Within HSE06, ordered Sn₀.₅Ge₀.₅O₂ (Cmmm) is found to have a calculated direct band gap of 3.05 eV and a calculated energy gap including spin-orbit interaction of 3.05 eV. Within r²SCANh, Ag₁₆BiAl₁₅Se₈S₂₄ (P1) is found to have a calculated energy gap including spin-orbit interaction of 2.27 eV, a density of 4.34 g cm⁻³ and a decomposition energy ΔEd (compound minus competing phases) of 25 meV/atom. Within r2SCAN, the (100) surface of MnCoP (Pnma) is found to have a surface energy per unit area of 1.97 J/m2. As measured, Cu3Sn (Cmcm) has a shear modulus of 46.7 GPa (by the pulse-echo method) and a Young's modulus of 123.2 GPa (by the pulse-echo method). Within r2SCAN, Cu₃Sn (Cmcm) is found to have a shear modulus μ of 46 GPa and a modulus of elasticity in tension of 124 GPa.